First-principles data

[DFT (LDA)] HfVN₂ (P6̄m2): heat of formation = -1.67 eV atom⁻¹
[DFT-PBEsol] Pb₂SnTiO₆ (P4mm): heat of formation = -1.92 eV atom⁻¹
[DFT-PBE] SbGaNAs (Pm): heat of formation = 0.16 eV atom⁻¹
[DFT-r2SCAN] Ni₃Zn₂Ga (P4/mmm) (remark: doubtful: it includes the strain energy of another functional's geometry): heat of formation = -0.28 eV atom⁻¹
[MACE-MPA-0 (machine-learned potential)] C54 NbSi₂: heat of formation = -0.55 eV atom⁻¹ [experiment: NbSi2 (P6222): formation enthalpy -161 kJ/mol (give or take 0.017, at 298 K)]
[BLYP] Hf₂MoRu₃Si₃ (Amm2): heat of formation = -0.59 eV atom⁻¹
[rev-vdW-DF2] NbNI (P6̄m2): heat of formation = -0.27 eV atom⁻¹
[PET-OMat-S (machine-learned potential)] Zn₂Pb (Fd3̄m): heat of formation = 0.09 eV atom⁻¹
[PET-OMat-S (machine-learned potential)] Sr₂PdAu₃Ge₄ (I2₁2₁2₁): heat of formation = -0.55 eV atom⁻¹
[SevenNet-0 (machine-learned potential)] ZnInAl (P4mm) (remark: doubtful: it relaxed to a cell whose proportions differ from the given one's by over 8%): heat of formation = 0.10 eV atom⁻¹
[PET-MAD-S 1.6 (machine-learned potential)] MgHgS₂ (R3m): heat of formation = -0.94 eV atom⁻¹
[PET-OMat-S (machine-learned potential)] CuSbTe₂ (P3m1): heat of formation = 0.08 eV atom⁻¹
[DFT (LDA)] Pd₂Te₂SeS (P3m1), P3m1 chemical order, 38% hetero-pairs: heat of formation = -0.37 eV atom⁻¹
[DFT-PBE] PtFeCo3Ni3 (P4mm): heat of formation = -0.04 eV atom⁻¹
[DFT (LDA)] AgCuIn₄ (I422): heat of formation = -0.02 eV atom⁻¹
[DFT-r2SCAN] CdSn3Cu2O6 (P4mm) (remark: doubtful: it includes the strain energy of another functional's geometry): heat of formation = -1.00 eV atom⁻¹